Computed values

Calculations on F3 N1 O4 Sn3 (space group R3, no. 146) (at 10 gigapascals) with PBEsol yield an atomic volume of 13 Å^3/atom.
Calculations on La2 Sn1 Te1 (space group R-3m, no. 166) with PET-OMat-S (machine-learned potential) yield a C44 of 37.33 GPa, a ν (Hill average) of 0.292, a longitudinal wave velocity of the polycrystalline aggregate of 3.472 km s⁻¹, a speed of sound (shear waves, polycrystal) of 1.882 km s⁻¹ and a Debye characteristic temperature from elastic data of 190.7 K.
Calculations on ordered Cd0.5Hg0.5S0.5Te0.5 (space group R3m, no. 160) (ε_biax = -3.6% in the (10-10) plane, all other strains zero) with r2SCAN yield a half-trace of the in-plane stress tensor (compression negative) of -4.374 GPa.
Calculations on CaZnOS (space group P63mc) (-1.5% uniaxial strain along [11-20]) with r2SCAN+D3(BJ) yield an atomic volume of 17 Å^3/atom.
With SevenNet-0 (machine-learned potential), we obtain for Cu3SbTe2S2 (space group Cmm2) (remark: doubtful: it relaxed to a cell whose proportions differ from the given one's by over 8%) an atomic volume of 24 Å^3/atom.
With r2SCAN+D3(BJ), we obtain for tetradymite-type Bi2Se2Te (ε_biax = -0.75% in the (0001) plane) a calculated bandgap energy of 1.1 eV. In the lab, unstrained Bi2Se2Te (alloy, R-3m) shows a band gap of 0.25 eV (ARPES at 10-80 K).
With PBEsol, we obtain for N2 Sc1 Y1 (space group P4mm, no. 99) a calculated bandgap energy of 0.0 eV.
Calculations on ordered PbGe0.4Si0.6 (space group Imm2, no. 44) with r2SCAN yield an electronic DOS in a window of about ±0.2 eV centered on the Fermi energy of 0.374 states/eV per atom.
With BEEF-vdW, we obtain for Nb10 Pb1 Sn1 (space group C2/m, no. 12) (-2.25% strain applied along the [100] axis) an electronic DOS in a window of about ±0.4 eV centered on the Fermi energy of 0.877 states/eV per atom, a strain energy of 4.155 meV/atom and a uniaxial stress σ (positive in tension) of -2.968 GPa.
With r2SCAN, we obtain for elemental silicon (space group P2_1/m, no. 11) a calculated bandgap energy of 0.4 eV. When Si (cubic, Fd-3m) is measured, the band gap is 1.11 eV.
With DD-r2SCANH, we obtain for Ca3 Ga2 O6 (space group I4/mmm, no. 139) (at 9 gigapascals) a calculated bandgap energy of 4.9 eV.
With PBEsol+DMFT, we obtain for N4 Nb2 V1 Zr1 (space group Pmm2, no. 25) a calculated bandgap energy of 0.0 eV.
Calculations on Cu2Ni3Sn2 (space group R-3m) with HSE06 yield a calculated bandgap energy of 0.0 eV.
With PBEsol, we obtain for La4N2Te3 (space group C2/c) a K0 of 57 GPa.
Calculations on Cu5Ge (space group R32) with r2SCAN yield a frequency of the lowest Γ-point optical mode (negative values denote imaginary frequencies) of 106.0 1/cm.
With LAK, we obtain for B2 C1 Ni1 Rh1 Y1 (space group I-4m2, no. 119) an atomic volume of 12 Å^3/atom.